DFT results

Formula; Space group; Case; Method; Remark; Result; experimental value
CoAg2Cu; R3m; (11-20) facet, 5.4 Å slab; DFT-r2SCAN; doubtful; "electronic DOS in a window of about ±0.2 eV centered on the Fermi energy 0.475 states/eV per atom; spin polarisation near the Fermi level -18.18 %"; -
stannite Cu2ZnGeS4; I-42m; Bi substituting for Zn, 1 in 4; DFT (LDA); -; "calculated widest band gap in the vicinity of the Fermi level 0.239 eV; calculated HOMO-LUMO gap 0.000 eV"; undoped Cu2ZnGeS4 (stannite, I-42m): band gap = 2.25 eV (300 K, direct)
rubidium hyperoxide (RbO2); C2/c; -; r2SCAN+D3(BJ); -; mean atomic volume 18.5 Å³ per atom; RbO2 (I4/mmm): volume = 21.23 Å³/atom (diffraction)
copper indium selenide (CuInSe2); I-42m; -; DFT-PBEsol; -; "ε∞ (isotropic average) 7.915; polarization-averaged long-wavelength refractive index 2.813"; "CuInSe2 (I-42d): electronic permittivity = 8.1; CuInSe2 (chalcopyrite, I-42d): refractive index = 2.8 (at 600 nm)"
La8Sb5Te; I-4; -; DFT-HSE06; -; electronic DOS in a window of about ±0.4 eV centered on the Fermi energy 0.797 states/eV per atom; -
Y4Au3Zn; Pmm2; Y(Au)^0 (site 2 of 3), supercell size: 32 atoms, reference: pure elements; SG4; doubtful: it includes the strain energy of another functional's geometry; energy of formation 2.58 eV; -
SrH2O2; Pnma; K substituting for Sr, 1 in 8; DFT (LDA); -; "calculated widest band gap in the vicinity of the Fermi level 3.898 eV; calculated HOMO-LUMO gap 0.000 eV"; -
Cs2PdSb2; Cmcm; (010) facet, 15.1 Å slab; DFT-r2SCAN; -; γ_surf 0.16 J/m2; -
IrInO4; P2/c; -; HISS+SOC; doubtful; calculated band gap 1.75 eV; -
ordered Sn0.5Ge0.5Sb2Te4; Pm; V(Te)^0 (site 2 of 8), supercell size: 28 atoms, reference: pure elements; MACE-MPA-0+D3(BJ) (machine-learned potential); -; energy of formation 1.45 eV; -
BaCu2Se2; P-3m1; (11-20) facet, 6.3 Å slab; DFT-r2SCAN; -; ionization potential 3.36 eV; -
Lu3Pd4; R-3; V(Pd)^0 (site 3 of 3), 28-atom supercell, Lu-rich conditions; DFT-PBEsol; -; energy of formation 0.21 eV; -
RbCdBiBrCl5; P1; -; DFT-PBEsol; -; mean atomic volume 33.4 Å³ per atom; -
Na2ThAs2; P-3m1; (10-11) facet, 13.7 Å slab; r2SCAN+SOC; doubtful: it includes the strain energy of another functional's geometry; γ_surf 1.44 J/m2; -
InSn; P-6m2; (11-20) surface, 14.6 Å film; HSE12; doubtful: the cells may differ in a second way, such as a distortion that only some of them made, so their differences needn't come from the stated change; work function φ 4.11 eV; -
V3Pd5; Cmmm; Nb(V) (next to 8 Pd and 4 V), 1 of 12 replaced; r2SCAN+D3(BJ)-ATM; -; energy of substitution -0.10 eV; -
HfZrVS6; Cm; sheet, 1 layer; r2SCAN+D3(BJ); -; calculated band gap 0.32 eV; -
Ag2HgSiS3Se; Cm; (010) facet, 11.8 Å slab; PET-MAD-S 1.6 (machine-learned potential); -; γ_surf 0.32 J/m2; -
ScBi4SbTe9; Cm; -; r2SCAN+D3(BJ); -; formation energy from the elements -0.43 eV per atom; -
TaSn3S6Se2; Pm; 2D sheet, layer count 1; HSE06+D3(BJ); doubtful: it includes the strain energy of another functional's geometry; formation energy from the elements -0.55 eV per atom; -
Al6As5Sb; Pmm2; neutral As-on-Sb antisite, 48-atom cell; DFT-r2SCAN; -; "calculated widest band gap in the vicinity of the Fermi level 1.402 eV; calculated HOMO-LUMO gap 1.402 eV"; -
TaNb2Ge2; P4/mbm; -; PET-OMAD-S (machine-learned potential); -; B0 178 GPa; -
La4AgAuSi4; Cm; -; DFT-PBEsol; -; "electronic DOS in a window of about ±0.4 eV centered on the Fermi energy 0.662 states/eV per atom; enthalpy of mixing ΔH_mix from the C2/m end members La2AgSi2 and La2AuSi2 1.571 meV per atom"; -
BaSrPtO3; C2/m; Se(O) (site 2 of 3), 1 of 18 replaced; BEEF-vdW; doubtful: it includes the strain energy of another functional's geometry; energy of substitution 2.61 eV; -